Calculated properties

Task: estimate the HSE06 result for ordered In0.5Al0.5P0.5Sb0.5 (space group P-4m2, No. 115) (lattice fixed to that of InGaPSb).
Answer: calculated lowest direct bandgap 0.958 eV

Q: What does revPBE0 give for PbSnO3 (space group C2/m) (+1.5% biaxial strain in the (001) plane)?
A: The calculated lowest direct bandgap is 3.988 eV.
As measured, unstrained PbSnO3 (Fd-3m) has a band gap of 2.8 eV (powder, UV-vis diffuse reflectance).

Task: estimate the M11 result for Rb2ZnSnTe4 (space group I-42m, No. 121) (lattice fixed to that of Rb2CdSnTe4).
Answer: calculated lowest direct bandgap 5.968 eV

Task: estimate the N12-SX result for AuBiO2 (space group P63/mmc, No. 194).
Answer: calculated lowest direct bandgap 2.763 eV and median optical transition energy E_med 6.610 eV

Task: estimate the CAM-B3LYP result for Cs2RbBiF6 (space group Fm-3m, No. 225).
Answer: calculated lowest direct bandgap 9.240 eV

Q: What does DD-PBE0 give for SbO2IF8 (space group P21/c, No. 14) (under 4 GPa pressure)?
A: The calculated lowest direct bandgap is 7.082 eV.

Task: estimate the HSE06 result for WTe2 (space group P-6m2, No. 187) (-1.5% (0001) biaxial strain, out-of-plane dimension fixed).
Answer: calculated lowest direct bandgap 1.578 eV

Task: estimate the PBEsol result for ordered Zn0.5Cd0.5S0.25Se0.75 (space group P-421m, No. 113).
Answer: calculated lowest direct bandgap 0.876 eV

Q: What does HSE12 give for C4H20Cl6Ir2O6 (space group P-1, No. 2)?
A: The calculated lowest direct bandgap is 4.297 eV.

Q: What does BLYP give for Mg3N2 (space group P-3m1, No. 164)?
A: The calculated lowest direct bandgap is 1.716 eV.
As measured, Mg3N2 (Ia-3) has a band gap of 2.8 eV.

Q: What does MS-B86bl give for ordered CsMg0.5Cd0.5Sb0.75As0.25 (space group Fmm2, No. 42) (under 1 GPa pressure)?
A: The calculated lowest direct bandgap is 0.548 eV.

Q: What does M06 give for theta-Al2O3 (uniaxial strain ∥ [100]: +3.6%)?
A: The calculated lowest direct bandgap is 7.661 eV.
As measured, unstrained Al2O3 (sapphire, R-3c) has a band gap of 9.0 eV.

Q: What does rev-vdW-DF2 give for InGa3P4 (space group P3m1)?
A: The calculated lowest direct bandgap is 0.782 eV.

Task: estimate the r2SCAN+rVV10 result for C10H8Br2Fe (space group P21) (at 3 GPa).
Answer: calculated lowest direct bandgap 3.168 eV

Task: estimate the LDA result for Al3Ga3S6TeSe2 (space group Cm, No. 8) ((001) in-plane biaxial strain of +1%).
Answer: calculated lowest direct bandgap 0.624 eV

Task: estimate the evGW0@r2SCAN result for CTe2 (space group Pbcn, No. 60) (under 0.5 GPa pressure).
Answer: calculated lowest direct bandgap 1.997 eV